| Crystal | Space group | Functional | Mean atomic volume [Å^3/atom] | measured |
|---|---|---|---|---|
| cubic F₃Ga | #221 | PET-MAD-S 1.6 (machine-learned potential) | 13.3 | F3Ga (R-3c): volume = 11.77 Å³/atom (293 K, diffraction) |
| PdCuSiGe3 | R3m | r2SCAN+rVV10 | 16.8 | - |